DFT results

Cd3O4Zn (space group Pmn2_1), start: HSE06 by G₀W₀@HSE06 with spin-orbit coupling → computed electronic band gap 1.86 eV; vs measured: Cd3O4Zn (alloy, Fm-3m): optical gap = 2.8 eV
In2SnTe (space group I-42d) by r2SCAN+rVV10 → modulus of rigidity (G) 17 GPa, elastic modulus (E) 44 GPa